{"compound": "TaSi (tantalum silicide)", "space_group": "#198", "system": "(001) facet, 7.5 Å thick layer", "method": "HSE", "remark": "doubtful", "work function [eV]": 4.03}
{"compound": "Ti-Co-Pd compound Ti4Co3Pd", "space_group": "#166", "system": "(11-20) facet, 6.3 Å thick layer", "method": "GGA-PBEsol", "work function [eV]": 4.13}
{"compound": "CoCu4", "system": "(0001) film, about 10 Å thick ({111} on the underlying cubic axes)", "method": "r²SCAN", "work function [eV]": 4.90}
{"compound": "CsCl-type CdLu (110)", "system": "15.3 Å thick layer", "method": "vdW-DF-cx", "work function [eV]": 3.92}
{"compound": "Ta-Cr compound Ta12Cr", "space_group": "#166", "system": "(10-11) facet, 4.6 Å thick layer", "method": "r²SCAN+SOC", "work function [eV]": 4.09}
{"compound": "SrMgAu2Ge2 (strontium magnesium gold germanide)", "space_group": "#164", "system": "(11-20) facet, 6.6 Å thick layer", "method": "GGA-PBEsol", "work function [eV]": 3.53}
{"compound": "V-W-Ru compound V3WRu2", "system": "(010) thin film, parent-cubic {110} orientation, thickness of about 13 Å, with replacement of the outermost ruthenium by cobalt", "method": "r²SCAN", "work function [eV]": 4.69}
{"compound": "Ca-Au-Ga compound Ca2AuGa", "space_group": "#38", "system": "(010) facet, 4.1 Å thick layer", "method": "HISS", "work function [eV]": 2.44}
{"compound": "linzhiite (iron disilicide)", "system": "(001) facet, 15.3 Å thick layer", "method": "r²SCAN+rVV10", "work function [eV]": 5.64, "expt.": "FeSi2 (Cmce): work function = 4.7 eV (film, ultraviolet photoelectron spectroscopy)"}
{"compound": "Pt-Ni-Sn compound Pt2Ni3Sn4", "space_group": "#156", "system": "(11-20) facet, 6.2 Å thick layer", "method": "GGA-PBEsol", "work function [eV]": 4.63}
{"compound": "Rh-Zn compound RhZn8", "space_group": "#139", "system": "(100) facet, 8.2 Å thick layer", "method": "r²SCAN", "work function [eV]": 3.94}
{"compound": "Sr-Mg-Ga compound SrMg4Ga2", "space_group": "#65", "system": "(100) facet, 9.0 Å thick layer", "method": "GGA-PBEsol", "work function [eV]": 3.41}
{"compound": "Ba2SrCa", "space_group": "R3m", "system": "(11-20) surface, 4.2 Å film", "method": "rev-vdW-DF2", "work function [eV]": 2.45}
{"compound": "EuOF", "space_group": "R-3m", "system": "(0001) surface, 12.8 Å film", "method": "GGA-PBEsol", "work function [eV]": 5.43}
{"compound": "Co-Cu compound Co4Cu", "system": "(110) thin film, parent-cubic {210} orientation, thickness of about 12 Å, with replacement of the outermost cobalt by platinum", "method": "GGA-PBEsol", "work function [eV]": 4.98}
{"compound": "Au-Ag-Zn compound Au2AgZn", "space_group": "#123", "system": "(110) facet, 4.2 Å thick layer", "method": "HSE", "remark": "doubtful", "work function [eV]": 4.46}
{"compound": "NiAl5", "space_group": "P4/mmm", "system": "(110) surface, 3.9 Å film", "method": "DFT-LDA", "work function [eV]": 4.36}
{"compound": "ZrTi6Ge4 (zirconium titanium germanide)", "space_group": "#166", "system": "(0001) facet, 7.0 Å thick layer", "method": "HSE12s", "work function [eV]": 4.57}
{"compound": "TaRu3Ge2 (tantalum ruthenium germanide)", "space_group": "#123", "system": "(110) facet, 8.5 Å thick layer", "method": "HSE12", "work function [eV]": 4.59}
{"compound": "Ca2Au3Al4Si2 (calcium gold aluminum silicide)", "space_group": "#65", "system": "(110) facet, 12.2 Å thick layer", "method": "r²SCAN", "work function [eV]": 4.04}
{"compound": "Zr3TiN4", "space_group": "I4/mmm", "system": "(100) surface, 4.5 Å film", "method": "r²SCAN+SOC", "work function [eV]": 2.52}
{"compound": "Ag5Al6", "space_group": "C2/m", "system": "(001) surface, 13.3 Å film", "method": "HISS", "work function [eV]": 4.48}
{"compound": "Mg-Pt-In compound MgPt2In", "space_group": "#139", "system": "(100) facet, 6.2 Å thick layer", "method": "r²SCAN", "work function [eV]": 4.17}
{"compound": "YRhAu2", "space_group": "I-4m2", "system": "(100) surface, 12.5 Å film", "method": "r²SCAN", "work function [eV]": 3.82}
{"compound": "TaMoSi", "space_group": "Pnma", "system": "(100) surface, 10.2 Å film", "method": "r²SCAN", "work function [eV]": 3.51}
{"compound": "CoCu", "space_group": "R-3m", "system": "(11-20) surface, 3.7 Å film", "method": "GGA-PBEsol", "work function [eV]": 4.46}
{"compound": "Y-Hf-Ir compound Y2Hf2Ir3", "space_group": "#166", "system": "(10-11) facet, 7.8 Å thick layer", "method": "HSE", "work function [eV]": 3.04}
{"compound": "Ca2AgIn", "space_group": "Fm-3m", "system": "(110) surface, 7.9 Å film", "method": "HISS", "work function [eV]": 3.35}
{"compound": "Pd6SnSb2 (palladium tin antimonide)", "space_group": "#189", "system": "(10-10) facet, 12.9 Å thick layer", "method": "r²SCAN", "work function [eV]": 4.62}
{"compound": "Sc-Hf-Rh compound ScHf4Rh5", "space_group": "#123", "system": "(110) facet, 9.2 Å thick layer", "method": "HISS", "work function [eV]": 4.16}
{"compound": "Sr-Cu-Al compound Sr3Cu4Al2", "space_group": "#12", "system": "(110) facet, 12.0 Å thick layer", "method": "GGA-PBEsol", "work function [eV]": 2.87}
{"compound": "Mn-Fe-Co compound Mn2Fe5Co", "space_group": "#187", "system": "(11-20) facet, 4.9 Å thick layer", "method": "GGA-PBEsol", "remark": "doubtful: the cells may differ in a second way, such as a distortion that only some of them made, so their differences needn't come from the stated change", "work function [eV]": 3.94}